When Mg3Hg2STe4 (R3m) is calculated with GGA-PBEsol, the mean electron mass is 0.06 electron masses.
When Ca2Al3GaSe8 (Pm) is calculated with DD-RSH-CAM, the computed smallest direct gap is 4.189 eV.
When C6H3Cl2NO2 (P2_1/m, #11) is calculated with rVV10, the computed smallest direct gap is 2.173 eV.
We ran r²SCAN on TiSi3O8 (P2/m, #10) (biaxial ε∥ = +0.5%, (001) plane) and found that its volume is 8.5 Å³ per atom.
When Sr2Au4AgSn3 (P-4m2, #115) is calculated with r²SCAN, the energy of formation is -0.56 eV per atom.
We ran GGA-PBEsol on BaZrTi2O7 (C2, #5) and found that its bulk modulus is 93 GPa.
When Np2Rh2Zn (P4/mbm, #127) is calculated with GGA-PBEsol, the net moment is 1.39 μB per atom.
When B8 baria (biaxial ε∥ = -0.8%, (11-20) plane) is calculated with CHGNet 0.3.0+D3(BJ) (machine-learned potential), the energy relative to the unstrained cell is 0.829 meV/atom and the mean in-plane stress, positive in tension is -0.794 GPa.
When tungsten(VI) sulfide (P2_1/c, #14) is calculated with GGA-PBEsol, the energy of formation is -0.33 eV per atom.
When CuAuSn (I4/mmm, #139) is calculated with MACE-MPA-0 (machine-learned potential), the energy of formation is -0.09 eV per atom.
We ran WC on Pt3Ni5 (P4/mmm, #123) and found that its density of states within about 0.2 eV of the Fermi level is 1.568 states/eV per atom, its spin polarisation near the Fermi level is -58.35 %, its largest spin moment on one atom is 0.705 μB, its magnetocrystalline anisotropy (positive for an easy axis) is 0.351 meV/atom, its magnetocrystalline anisotropy per volume (positive for an easy axis) is 4.588 MJ/m³ and its orbital moment of the most magnetic element is 0.038 μB.
We ran SevenNet-0 (machine-learned potential) on TaCoGe2 (P4/nmm, #129) and found that its energy of formation is -0.36 eV per atom.
We ran r²SCAN on WTeO6 (P4/mmm, #123) and found that its density is 6.268 g/cm³, its mean distance to the nearest neighbour is 1.886 Å, its lattice constant a is 3.782 Å, its lattice constant c is 7.547 Å and its mean distance from the Te site to its 5 nearest neighbours is 1.886 Å.
When Sr2CuO2I (R-3m, #166) is calculated with HSE, the computed smallest direct gap is 4.152 eV.
When ReMoVSe5Te (Cm, #8) is calculated with optPBE-vdW, the computed band gap is 0.70 eV.
We ran GW (G0W0@HSE06) on KAuS2O8 (P-1, #2) and found that its computed band gap is 5.48 eV.
When C7H5NS5 (P-1) (-1.5% uniaxial strain along [100]) is calculated with rVV10, the mean electron mass is 1.31 electron masses.
When K2CeF6 (P-62m) is calculated with GGA-PBEsol, the bulk modulus is 47 GPa.
When Cd3SbBr3 (Pm) is calculated with MACE-MPA-0 (machine-learned potential), the shear modulus (Hill average) is 3.54 GPa, the Young's modulus (Hill average) is 9.71 GPa, the Poisson's ratio (Hill average) is 0.371, the longitudinal speed of sound in a polycrystal is 2.030 km/s, the transverse speed of sound in a polycrystal is 0.918 km/s and the elastic Debye temperature is 90.52 K.
We ran TASK on ZrNb2MoC4 (R-3m, #166) and found that its density of states within about 0.2 eV of the Fermi level is 0.337 states/eV per atom.
We ran LDA on Au4Ga3Bi3 (P3m1, #156) (biaxial ε∥ = +1%, (0001) plane) and found that its density of states within about 0.2 eV of the Fermi level is 0.403 states/eV per atom.
When Pd3IrTe6 (Cm, #8) is calculated with MACE-MPA-0 (machine-learned potential), the energy of formation is -0.27 eV per atom.
We ran LDA on KAlHfTiO6 (F-43m, #216) and found that its volume is 12.1 Å³ per atom.
When RbTlRuF6 (F-43m, #216) is calculated with SevenNet-l3i5 (machine-learned potential) (remark: without LO-TO splitting), the top optical phonon is 536 cm⁻¹.
When lithium rubidium molybdate (P31c, #159) (biaxial ε∥ = +0.5%, (0001) plane) is calculated with GGA-PBEsol, the energy relative to the unstrained cell is -0.007 meV/atom and the mean in-plane stress, positive in tension is 0.224 GPa.
When C6H8B2O4 (P-1) is calculated with DD-PBE0, the computed smallest direct gap is 5.982 eV.
We ran PET-OMat-S (machine-learned potential) on PtPdSi4 (R-3m) and found that its lowest optical phonon at the zone centre (negative if imaginary) is 46.37 cm⁻¹.
We ran r²SCAN on Y4SnAsS2 (P2/m, #10) and found that its elastic Debye temperature is 347.2 K.
When Co2Ag3Al3 (P4/mmm, #123) is calculated with r²SCAN, the density of states within about 0.2 eV of the Fermi level is 0.360 states/eV per atom, the spin polarisation near the Fermi level is -19.76 % and the largest spin moment on one atom is 1.254 μB.
We ran LDA on TaMo7 (P4/mmm, #123) ([110] axis strained uniaxially by -1.6%) (remark: doubtful) and found that its density of states within about 0.2 eV of the Fermi level is 0.523 states/eV per atom.
We ran GGA-PBEsol on Cu2Se3 (Immm, #71) and found that its volume is 18.9 Å³ per atom.
We ran rev-vdW-DF2 on arsenic monoselenide (Cmc2_1, #36) (external pressure of 4.5 GPa) and found that its volume is 21.1 Å³ per atom. In experiments on AsSe (P21/c) at ambient pressure, the volume is 26.65 Å³/atom (diffraction).